{"compound": "HgZn5S3Te3", "space_group": "P3m1", "system": "Zn_{Te}^{0} center (site 2 of 3), 36-atom supercell", "method": "vdW-DF-cx", "remark": "doubtful: a missing or small moment may come from starting with too little spin, or none", "cell spin magnetic moment [μB]": 0.000, "maximum atom-resolved spin moment [μB]": 0.000}
{"compound": "Y2Ti2O5S2", "space_group": "I4/mmm", "system": "(101) facet, 11.1 Å thick layer", "method": "HISS", "calculated minimum direct band gap [eV]": 2.606, "measured": "bulk Y2Ti2O5S2 (Ruddlesden-Popper type layered perovskite, tetragonal, I4/mmm): band gap 1.9 eV (powder, UV-vis diffuse reflectance spectroscopy)"}
{"compound": "MgZn2N2", "space_group": "P-3m1", "system": "(11-20) surface, 9.9 Å film", "method": "r²SCAN", "EA [eV]": 3.8}
{"compound": "vanadium niobium oxide (VNbO4)", "space_group": "Pmma", "system": "v_{Nb}^{0} center, 24-atom supercell", "method": "r²SCAN", "spin polarization near E_F [%]": 95.75, "cell spin magnetic moment [μB]": 3, "maximum atom-resolved spin moment [μB]": 0.839}
{"compound": "lanthanum nickel tin phosphide (LaNi2SnP)", "system": "(100)-oriented film, approximately 11 Å thick, indexed in the unit cell of the ordered structure", "method": "PBEsol", "work function Φ [eV]": 3.9}
{"compound": "chromium aluminum fluoride (CrAlF6)", "space_group": "R-3", "system": "(11-20) facet, 5.0 Å thick layer", "method": "r²SCAN", "EA [eV]": 6.4}
{"compound": "WMo2Co2 intermetallic", "space_group": "I4mm", "system": "(110) facet, 4.4 Å thick layer", "method": "EAM (force field)", "E_surf [J m-2]": 2.1}
{"compound": "tin titanium niobium sulfide (SnTiNb2S8)", "space_group": "Cm", "system": "2D slab, layer count 2", "method": "HSE06+D3(BJ)", "density of states within about 0.2 eV of the Fermi energy [states/eV per atom]": 0.264}
{"compound": "cadmium zinc telluride (Cd2ZnTe3)", "space_group": "C2", "system": "Bi_{Cd} center (site 1 of 3), Bi doping level: 25%", "method": "PBEsol", "calculated largest energy gap near the Fermi level [eV]": 0.598, "calculated E_LUMO − E_HOMO [eV]": 0.000}
{"compound": "CrFe5Ni6 intermetallic", "space_group": "C2/m", "system": "(100) facet, 12.1 Å thick layer", "method": "MEAM (force field)", "E_surf [J m-2]": 1.9}
{"compound": "Ba2F2BrI", "space_group": "P4mm", "system": "V_{F}^{0} center, supercell size: 24 atoms, reference: pure elements", "method": "PBEsol", "energy of formation [eV]": 6.2}
{"compound": "AgIn2AsSe2", "space_group": "I-4m2", "system": "(100) facet, 6.4 Å thick layer", "method": "PET-OMAD-S (machine-learned potential)", "E_surf [J m-2]": 0.5}
{"compound": "Ru4Al23Pb intermetallic", "space_group": "Cm", "method": "HSEsol+SOC", "density of states within about 0.4 eV of the Fermi energy [states/eV per atom]": 0.236}
{"compound": "Sc2In3GaN6", "space_group": "P3m1", "system": "Mg substituting for In (site 1 of 3), 1 in 9", "method": "mTASK", "calculated largest energy gap near the Fermi level [eV]": 2.562, "calculated E_LUMO − E_HOMO [eV]": 0.000}
{"compound": "HfPtCuIn intermetallic", "space_group": "F-43m", "system": "(110) facet, 9.1 Å thick layer", "method": "HSEsol+SOC", "calculated E_gap [eV]": 0.0}
{"compound": "Pt2NiAl3 intermetallic", "space_group": "P-4m2", "system": "Ga_{Pt} center, 1 out of 8", "method": "r²SCAN", "substitution energy E_sub [eV]": 2.0}